Computed values

crystal	space group	case	functional	V/N [Å³ per atom]	observed
ordered Cd0.5Hg0.5S	P-4m2	-	DFT (PBEsol)	25.2	-
Bi2GeTe4	R-3m	ε_biax = -2% in the (0001) plane	GFN1-xTB (tight binding)	27.9	unstrained Bi2GeTe4 (R-3m): volume 29.61 Å³/atom (diffraction)
Co3Ru3TaTi	P4mm	ε_biax = -2% in the (001) plane	DFT (r2SCAN)	12.7	-
Nb2S7SeW2	Pm	-1.2% [100] uniaxial strain	PBE+D3(BJ)	18.2	-
AuInSe2	P3m1	-	DFT (PBE)	29.6	-
ordered In0.5Ga1.5O3	R3	+0.75% [0001] uniaxial strain	DFT (PBEsol)	10.4	-
Pt3S2Se4	Cm	-	DFT (LDA)	18.3	-
CaGe3S2Se2	P4/mmm	-	DFT (PBEsol)	21.4	-
GeO7Sc2Si	Cm	ε_biax = -1.5% in the (001) plane	DFT (PBEsol)	11.8	-
LuO4Ta	P21	-	MACE-MPA-0 (machine-learned potential)	11.8	LuO4Ta (P2/c): volume 11.92 Å³/atom (diffraction)
Co4TiW	F-43m	-	DFT (PBE)	12.1	-
corundum-type O3Ti2	-	+1.5% [0001] uniaxial strain	DFT (PBE)	10.6	unstrained O3Ti2 (R-3c): volume 10.44 Å³/atom (diffraction)
HgS2Sn	P-6m2	-	rev-vdW-DF2	31.9	-
SiGe	Cm	-	GFN1-xTB (tight binding)	23.1	-
GeO6Si2	C2	+0.8% [100] uniaxial strain	MACE-MPA-0 (machine-learned potential)	13.7	-
Sb	P63/mmc	-	DFT (PBE)	27.5	volume 25.11 Å³/atom (diffraction)
ZnGeP2	R3m	-	PET-MAD-S 1.6 (machine-learned potential)	20.1	ZnGeP2 (I-42d): volume 20.05 Å³/atom (diffraction)
Al3CoIr2	C2/m	-	DFT (PBEsol)	12.8	-
ordered CdS0.5Se0.5	R3m	-	DFT (PBEsol)	26.3	-
ordered Si0.25Ge0.75C	P-43m	-	GFN1-xTB (tight binding)	12.1	-
Cr2F7Li	C2/c	-	PBE+U	11.7	-
Bi2GeS2Te2	I-4m2	pressurized to 2 GPa	DFT (LDA)	27.6	-
PtSeTe	P3m1	-	optB88-vdW	23.9	-
AlGaSSe	P3m1	ε_biax = -1.2% in the (0001) plane	PBE+D3(BJ)	22.5	-
NbTaC2	P4/mmm	-	LAK	11.4	-
ordered AlP0.6Sb0.4	R3m	-	PET-MAD-S 1.6 (machine-learned potential)	23.9	-
N2O3Ti3	Cmcm	pressurized to 6 GPa	DFT (PBE)	11.3	-
ordered Ge0.5Sn0.5C	R3m	-	DFT (PBE)	14.8	-
AuCl2Na	P3m1	-	MACE-MPA-0 (machine-learned potential)	28.8	-
InMo3Te3	P63/m	-	PET-OMAD-S (machine-learned potential)	24.7	-
S3Se5W3Zr	P3m1	-	PBE+D3(BJ)	19.9	-
SiTh	P63/mmc	-3% [0001] uniaxial strain	DFT (r2SCAN)	33.2	unstrained SiTh (Pnma): volume 24.08 Å³/atom (diffraction)